Task: estimate the PBE+D3(BJ) result for In3GaSe3S [P3m1] ([1-100]–[0001] shear strain: +4.5%).
Answer: E(ε) − E(0) 1.701 meV/atom and shear stress τ 0.422 GPa

Q: What does DFT-LDA give for FeSi-type RuSi [P213]?
A: The volume per atom is 12.7 A^3/atom.

Q: What does PET-MAD-S 1.6 (machine-learned potential) give for CsLiGe2 [Imm2] (remark: doubtful: it relaxed to a cell whose proportions differ from the given one's by over 8%)?
A: The volume per atom is 45.9 A^3/atom.

Task: estimate the PET-OMAD-S (machine-learned potential) result for intermetallic AuPd3 [Pm-3m] (constrained to the AuAg3 lattice).
Answer: incompressibility 115 GPa

Task: estimate the GGA-PBEsol result for MgTe [P63mc] (+3% uniaxial strain along [11-20]).
Answer: volume per atom 33.6 A^3/atom

Task: estimate the GLLB-SC result for the rubidium aluminum oxide RbAlO2 [Fd-3m] (+2.4% equibiaxial strain in (001)).
Answer: computed band gap Eg 7.02 eV

Experiment gives PdSn4 (Ccce) a volume of 23.55 Å³/atom (diffraction).
Q: What does GGA-PBEsol give for intermetallic PdSn4 [Ccce]?
A: The volume per atom is 23.5 A^3/atom.

Task: estimate the GGA-PBEsol result for Ga3Al2As2Sb3 [Cm].
Answer: computed band gap Eg 0.32 eV